Q: What does DFT (PBE) give for LaIrGa2 (Cmcm) (no spin)?
A: The volume is 21 Å³/atom.

Q: What does DFT (r2SCAN) give for MnCuGa (#194)?
A: The bulk modulus is 113 GPa.

Task: estimate the DFT (r2SCAN) result for CaMnC (#129).
Answer: largest atomic moment 1.88 μB, magnetisation 0.00 T, size of the spin polarisation at Fermi level 0.0 % and lead of parallel spins over the best other order -12.3 meV per magnetic atom

In experiments on CeP5O14 (P1), the volume is 13.53 Å³/atom (diffraction).
Q: What does DFT (r2SCAN) give for CeP5O14 (#1)?
A: The volume is 14 Å³/atom.

Q: What does DFT (PBE) give for La5Sn3Br (#193)?
A: The energy of formation is -1.0 eV/atom.

Task: estimate the hybrid DFT (HSE06) result for BaNi2BeGe (#62).
Answer: theoretical band gap 0.0 eV

Q: What does r2SCAN+U give for NaCa2Fe2O5 (#1)?
A: The density is 4.16 g/cm³.

Q: What does r2SCAN+rVV10 give for BaP2 (C2221)?
A: The density is 3.73 g/cm³, the energy above competing phases is 59 meV/atom and the cohesive energy is 4.06 eV/atom.

Task: estimate the r2SCAN+rVV10 result for Ca2CrCl6 (#2).
Answer: net moment 0.0 μB/atom

Task: estimate the r2SCAN+rVV10 result for BaFe2As2 (#139).
Answer: density 6.27 g/cm³, energy above competing phases -88 meV/atom, cohesive energy 4.33 eV/atom and states at Fermi level 0.10 per eV per atom

Q: What does DFT (r2SCAN) give for CaMgH4 (Cmc21)?
A: The density is 1.69 g/cm³, the energy above competing phases is 12 meV/atom and the cohesive energy is 2.65 eV/atom.

Q: What does r2SCAN+U give for AgCoF3 (#12)?
A: The volume is 14 Å³/atom.

Q: What does DFT (r2SCAN) give for Mg2ZnWO6 (#146)?
A: The energy of formation is -2.5 eV/atom.

Task: estimate the r2SCAN+rVV10 result for Li3CrO4(OH) (#160).
Answer: energy of formation -2.0 eV/atom

Q: What does DFT (r2SCAN) give for TlCu(CN)2 (#71)?
A: The density is 4.31 g/cm³, the energy above competing phases is 311 meV/atom and the cohesive energy is 4.82 eV/atom.

Q: What does hybrid DFT (HSE06) give for Tl2Hg3S4 (C2)?
A: The theoretical least direct gap is 2.28 eV.

Task: estimate the r2SCAN+rVV10 result for Y2BiO3Br3 (#11).
Answer: energy of formation -2.6 eV/atom

When K2S2O7 (C2/c) is measured, the volume is 14.95 Å³/atom (diffraction).
Q: What does DFT (PBE) give for K2S2O7 (Cm)?
A: The volume is 20 Å³/atom.

Q: What does DFT (r2SCAN) give for Ba3Hg2Cd6Zn4 (#139)?
A: The net moment is 0.0 μB/atom.

Q: What does r2SCAN+U give for KCrTi2O6 (#12)?
A: The largest atomic moment is 2.38 μB, the magnetisation is 0.00 T and the lead of parallel spins over the best other order is -3.2 meV per magnetic atom.

Q: What does r2SCAN+U give for CuMnVO4 (#63)?
A: The theoretical least direct gap is 1.34 eV.

Q: What does DFT (r2SCAN) give for GdCu2NiO6 (#2)?
A: The energy of formation is -1.4 eV/atom.

Q: What does DFT (PBE) give for Ho3Hg (#62) (remark: 4f moments left out)?
A: The net moment is 0.0 μB/atom.

Task: estimate the DFT (r2SCAN) result for In4Hf3O12 (#2).
Answer: net moment 0.0 μB/atom